Calculated properties

formula; theory; result; measured
Cr₂GeC MAX phase; r2SCAN0; formation energy 0.08 eV/atom; -
trirutile CoTa₂O₆; DFT (r2SCAN); "unit-cell parameter a 4.747 Å; length of lattice vector c 9.118 Å"; a = 4.736, c = 9.171 Å (powder, neutron diffraction)